Calculated properties

1. 3R-MoSe2 (R3m), sheet, 1 layer: r2SCAN+rVV10 theoretical min. direct gap 1.664 eV; vs expt.: bulk MoSe2 (P63/mmc): smallest direct gap = 1.42 eV (bulk)
2. InCl (Cmcm), (001) surface, 15.8 Å film: DFT (PBEsol) theoretical min. direct gap 1.655 eV
3. Ge2SSe (Pmc21), sheet, 3 layers: LAK theoretical min. direct gap 1.566 eV; vs expt.: bulk Ge2SSe (alloy, Pnma): smallest direct gap = 1.38 eV (polarised absorption and photoreflectance)
4. Zn3SSeTe(010) surface (No. 8), t_film = 6.1 Å: DFT-LDA theoretical min. direct gap 1.908 eV
5. lithium thiophosphate(100) surface (No. 121), t_film = 8.3 Å: PBE0@PBE theoretical min. direct gap 3.978 eV
6. platinum disulfide (No. 164): rSCAN (remark: doubtful: the gap is so narrow that the bands may be crossed or inverted) theoretical min. direct gap 0.797 eV
7. Si3Ge2Sn (Imm2), (010) surface, 8.1 Å film, hydrogen-capped: HSE06@PBE theoretical min. direct gap 1.526 eV
8. tungsten disulfide (No. 194), ultrathin sheet, 4-layer-thick film: DFT (PBE) theoretical min. direct gap 1.907 eV; vs expt.: bulk WS2 (P63/mmc): smallest direct gap = 1.98 eV (300 K, A exciton transition energy, exciton binding not added)
9. ilmenite magnesium metastannate(11-20) surface, t_film = 10.6 Å: HSE06 hybrid DFT theoretical min. direct gap 2.871 eV
10. yttrium niobate(010) surface (No. 13), t_film = 10.8 Å: PW91 theoretical min. direct gap 3.272 eV; vs expt.: bulk YNbO4 (monoclinic fergusonite, C2/c): band gap = 4.55 eV (powder, UV-vis diffuse reflectance)
11. GaBO2S (No. 46): HSE06@PBE theoretical min. direct gap 3.377 eV
12. rocksalt rubidium fluoride(001) surface, t_film = 14.0 Å: WC theoretical min. direct gap 5.023 eV; vs expt.: bulk RbF (Fm-3m): optical gap = 9.5 eV (lowest absorption peak)
13. AlBN2 (No. 156): DFT (PBE) theoretical min. direct gap 4.887 eV
14. HfSnS4 (Imma), (110) surface, 5.1 Å film: PBE0@PBE theoretical min. direct gap 3.027 eV
15. cadmium chloride (No. 166), ultrathin sheet, 4-layer-thick film: HSE06@PBE theoretical min. direct gap 4.935 eV; vs expt.: bulk CdCl2 (R-3m): band gap = 6.4 eV (single crystal, near-normal-incidence reflectance)
16. zircon-type yttrium orthovanadate(110) surface, t_film = 10.1 Å: WC theoretical min. direct gap 2.709 eV; vs expt.: bulk YVO4 (zircon, I41/amd): band gap = 3.8 eV (single crystal, optical absorption and reflectance)
17. 4H-tin disulfide, ultrathin sheet, 2-layer-thick film: PBEsol+D3(BJ) theoretical min. direct gap 1.645 eV; vs expt.: bulk SnS2 (CdI2 type (C6), P-3m1): smallest direct gap = 2.88 eV (direct transition, optical absorption)
18. silicon carbide(11-20) surface (No. 166), t_film = 10.8 Å: HSE06 hybrid DFT (remark: doubtful: the step to a band edge, which was taken from another method's bands, may not hold here) theoretical min. direct gap 0.177 eV; vs expt.: bulk SiC (cubic, F-43m): smallest direct gap = 6.0 eV (300 K)
19. cesium triiodide (No. 62): HSE06 hybrid DFT theoretical min. direct gap 2.852 eV; vs expt.: band gap = 1.79 eV (single crystal)
20. zincblende zinc telluride(110) surface, t_film = 4.4 Å: HSE06@PBE theoretical min. direct gap 3.127 eV; vs expt.: bulk ZnTe (cubic, F-43m): band gap = 2.2 eV (298 K)
21. CdI2-type magnesium iodide (No. 164): rev-vdW-DF2 theoretical min. direct gap 3.663 eV
22. In3P2As (P3m1), (11-20) surface, 6.3 Å film: HSE06 hybrid DFT theoretical min. direct gap 1.425 eV
23. SnGeO4(010) surface (No. 65), t_film = 13.3 Å: DFT (PBEsol) theoretical min. direct gap 0.848 eV
24. PdPtS2(110) surface (No. 25), t_film = 12.1 Å: DFT (PBEsol) theoretical min. direct gap 0.279 eV